DFT results

SmPd₂Ge₂(001) (I4/mmm, #139), a half layer of Sm termination above Ge | r²SCAN | WF: 2.78 eV
HfWSi(100) (Pnma, #62), Si termination above W | r²SCAN | WF: 4.72 eV
CaSnP(100) (P4/nmm, #129), a half layer of CaSnP termination above CaSnP | r2SCAN+rVV10 | WF: 3.78 eV
GdAl₂Si₂(10-11) (P-3m1, #164), Al termination above Si | r²SCAN | WF: 3.48 eV
CeCd(001) (P4/mmm, #123), Ce termination above Cd | r²SCAN | WF: 3.00 eV
CaAu(110) (Cmcm, #63), Au termination above Ca | r²SCAN | WF: 3.46 eV
BaRh₂Ge₂(101) (I4/mmm, #139), Ge termination above Rh | r²SCAN | WF: 4.12 eV
Th₅Bi₃(10-11) (P6₃/mcm, #193), 2 Th termination above Bi | r2SCAN+rVV10 | WF: 3.27 eV
GdZnSn₂(112) (P4/nmm, #129), Sn termination above Gd₂Zn₂Sn₂ | r²SCAN | WF: 3.97 eV
LaCrSb₃(110) (Pbcm, #57), La termination above Sb, 2 Sb, Sb and LaSb | r2SCAN+rVV10 | WF: 4.03 eV
Y₂FeGa₈(001) (P4/mmm, #123), YGa termination above 2 Ga and YGa | r²SCAN | WF: 3.02 eV
hexagonal close-packed Zn(0001), Zn termination above Zn | r²SCAN | WF: 4.11 eV [experiment: work function 4.4 eV (single crystal, (0001) face, photoemission)]
antiperovskite Y₃SnC(100), Y₂C termination above YSn | r²SCAN | WF: 3.33 eV
rock-salt GaTe (Fm-3m), (110) surface, ending in half a plane of GaTe over GaTe | r²SCAN | WF: 4.53 eV
LaTi₂Al₂₀(111) (Fd-3m, #227), 3 Al termination above 3 Al and 6 Al | r²SCAN | WF: 4.53 eV
Fe₃Co(100) (P4/mmm, #123), 2 Fe termination above FeCo | r²SCAN | WF: 4.87 eV
CaCu₅Al₇(110) (Imm2, #44), a half layer of Al termination above CaCu₂Al₂ | r²SCAN | WF: 3.90 eV
NiAs-type VP (P63/mmc), (10-11) surface, ending in V over P | r²SCAN | WF: 3.69 eV
Fe₃Ge₂(0001) (R-3m, #166), 3 Fe termination above Ge | r²SCAN | WF: 4.63 eV
V2O(PO4) (I41/amd), (101) surface, ending in O over O and 3 V | r²SCAN | WF: 3.66 eV
DyPtSb (F-43m), (100) surface, ending in half a plane of Pt over DySb | r²SCAN | WF: 3.75 eV
HfB₁₂(111) (Fm-3m, #225), 3 B termination above Hf | r²SCAN | WF: 5.34 eV
Pd₅AlGe(001) (P4/mmm, #123), Ge termination above 2 Pd | r²SCAN | WF: 4.79 eV
MnPd5 (P-62m), (10-11) surface, ending in Mn over Pd | r²SCAN | WF: 4.32 eV
Nb2CS MAX phase (P63/mmc), (0001) surface, ending in half a plane of S over Nb | r²SCAN | WF: 5.18 eV
NdCrOSe2 (C2/m), (001) surface, ending in Se over Cr | r²SCAN | WF: 5.63 eV
NbIrGe(001) (Pnma, #62), Nb termination above Ge | r²SCAN | WF: 4.50 eV
Fe₃Pd₄(001) (C2/m, #12), Pd termination above Pd and Fe | r²SCAN | WF: 4.38 eV
HfVGe(101) (P4/nmm, #129), V termination above 2 Ge | r²SCAN | WF: 4.01 eV
Fe₂As(001) (P4/nmm, #129), FeAs termination above 2 Fe | r²SCAN | WF: 4.39 eV
Ni₅Pt(001) (C2/m, #12), Ni₂Pt termination above 3 Ni | r²SCAN | WF: 4.99 eV
LaScCu₂Si₂(0001) (P-3m1, #164), La termination above Si | r²SCAN | WF: 3.35 eV